* Co2 Hf1 Sn1 (#131), FM ordering: PBEsol volume 14.8 Å³/atom [measured: Co2 Hf1 Sn1 (Fm-3m): volume 15.03 Å³/atom (diffraction)]
* SrPdCuZn (R3m), on the lattice of SrNiCuZn: HSE12s density of states within about 0.2 eV of the Fermi level 0.343 states/eV per atom, mean Fermi velocity 7.593 10⁵ m/s
* Cu2 Ni5 Ru1 (#187): SOGGA magnetic moment 0.36 μB/atom
* LuCr2AlO6 (R3), on the lattice of ScCr2AlO6: PBEsol elastic constant C44 122.7 GPa, largest spin moment on one atom 2.487 μB, Poisson's ratio (Hill average) 0.324, longitudinal speed of sound in a polycrystal 7.443 km/s, transverse speed of sound in a polycrystal 3.797 km/s, elastic Debye temperature 592.8 K
* C8H8O2Se2 (#2), in the C8H8O2S2 lattice: HSE06+D3 mean distance to the nearest neighbour 1.218 Å, mean distance from the Se site to its 2 nearest neighbours 1.887 Å
* Cu8 V1 (#139), [001] axis strained uniaxially by +4.5%: HSE06 (remark: not the ground state) density of states within about 0.2 eV of the Fermi level 0.255 states/eV per atom, spin polarisation near the Fermi level 7.46 %, largest spin moment on one atom 2.304 μB
* Zr2NbSe3Te3 (P3m1): rev-vdW-DF2 volume 26.0 Å³/atom
* Y4HfRh5 (P4/mmm): LAK density of states within about 0.2 eV of the Fermi level 0.461 states/eV per atom
* Au1 Ru1 Sc2 (#225): PBEsol theoretical band gap 0.00 eV
* Au1 F6 Rb1 (#148), -0.5% biaxial strain parallel to (0001): r²SCAN theoretical smallest direct gap 2.674 eV
* orthorhombic BaSi2, -1.5% biaxial strain parallel to (010): PBEsol volume 27.4 Å³/atom [measured: unstrained BaSi2 (Pnma): volume 29.03 Å³/atom (diffraction)]
* La2CdS4 (Fd-3m): LDA hole mass (harmonic mean over directions) 0.629 m_e
* Cd3 S3 Te1 Zn1 (#156), pressure: 1 GPa: HSE06 change in volume -1.791 %
* F6 Re1 Sr1 (#148): PBEsol+SOC largest spin moment on one atom 2.363 μB, largest orbital moment on one atom, in size 0.154 μB
* Al1 Au1 C2 V4 (#187): PBEsol density of states within about 0.2 eV of the Fermi level 0.476 states/eV per atom, shear modulus (Hill average) 121.4 GPa, Young's modulus (Hill average) 303.0 GPa, elastic constant C11 372.9 GPa, elastic constant C12 108.5 GPa, elastic constant C13 123.1 GPa
* Al3 Cr1 Hg2 O8 (#166): M06-SX largest spin moment on one atom 3.026 μB
* C11H17NO3 (P1): rVV10 (remark: doubtful: the cell isn't fully relaxed) formation energy -0.29 eV/atom
* C10H6S2 (#2): HSE06+D3 volume 11.6 Å³/atom [measured: volume 11.80 Å³/atom (298 K, diffraction)]
* SnH3Cl (Cmc21): HSE06+D3 density 2.752 g/cm³, mean distance to the nearest neighbour 1.851 Å, lattice constant a 7.904 Å, lattice constant b 5.685 Å, lattice constant c 8.442 Å, mean distance from the Sn site to its 3 nearest neighbours 1.688 Å
* Mo1 N3 Ti1 Zr1 (#107): PBEsol formation energy -1.38 eV/atom
* Al1 O4 W1 (#65): r²SCAN+rVV10 volume 9.8 Å³/atom [measured: Al1 O4 W1 (C2/m): volume 9.78 Å³/atom (diffraction)]
* AlSBr (R3m): rev-vdW-DF2 volume 24.6 Å³/atom
* Al1 As6 Ga4 In1 (#25): PET-MAD-S 1.6 (machine-learned potential) volume 23.7 Å³/atom
* Ag1 Al1 Mg1 Se3 (#8), [010] axis strained uniaxially by -2%: HSE06 electron effective mass 0.18 m_e
* Co4 Fe1 Ti1 (#216): MACE-MPA-0 (machine-learned potential) volume 12.2 Å³/atom
* In6Se5S (P3m1): rev-vdW-DF2 shear modulus (Hill average) 14.41 GPa, Young's modulus (Hill average) 36.57 GPa, elastic constant C11 63.15 GPa, elastic constant C12 20.39 GPa, elastic constant C13 13.18 GPa
* La3 Mg1 N1 (#47): r²SCAN elastic Debye temperature 230.1 K
* BaAlBr6 (Fm-3m): LDA volume 42.1 Å³/atom
* SnSiO4 (P312), P312 order with 88% unlike pairs: rSCAN (remark: doubtful: it includes the strain energy of another functional's geometry) formation energy -2.23 eV/atom
* Ca2 In1 Ir4 Si3 (#115): SevenNet-l3i5 (machine-learned potential) shear modulus (Hill average) 28.38 GPa, Young's modulus (Hill average) 79.82 GPa, elastic constant C11 183.8 GPa, elastic constant C12 123.3 GPa, elastic constant C13 120.2 GPa, elastic constant C33 182.8 GPa
* Cu1 Ge1 Sn2 Sr1 (#107): optB88-vdW (remark: doubtful: it includes the strain energy of another functional's geometry) formation energy -0.34 eV/atom
* Al1 Ga7 N4 P4 (#156), shear strain of +3.38% between the [0001] and [11-20] directions: r²SCAN mean distance to the nearest neighbour 2.082 Å